Calculated properties

Crystal  Space group  Theory  Calculated electronic band gap [eV]  experiment
wurtzite-derived MgGeN2  -  DD-r²SCANH with spin-orbit coupling  4.90  MgGeN2 (Pna21): band gap 4.28 eV (film, optical transmittance)
MnFe3CoB5  P21/m  DFT (r2SCAN)  0.00  -
cubic ZnIn2S4  Fd-3m  HSE06 with spin-orbit coupling  2.62  band gap 2.4 eV (spinel, 80 K, photoluminescence and resonant Raman)
triclinic As2I4  P-1  hybrid DFT (HSE06)  2.14  -